DFT results

Experimentally, LaLuO3 (Pnma) has an optical gap of 5.6 eV (at an unstated temperature, on a single crystal). Calculations on the (11-20) LaLuO3 surface (P3m1) (film thickness 3.7 Å) with hybrid DFT (HSE06) yield a calculated E_g of 4.03 eV. With hybrid DFT (HSE06), we obtain for the (10-11) surface of Pd2NiSn4 (R-3m) (10.8 Å film) a calculated E_g of 0.00 eV. With DFT (r2SCAN), we obtain for K2IClF2 (I4mm) a calculated E_g of 1.76 eV. With hybrid DFT (HSE06), we obtain for a (010) film of Pt5In (about 8 Å thick ({110} on the underlying cubic axes), with Au for the outermost Pt) a calculated E_g of 0.00 eV.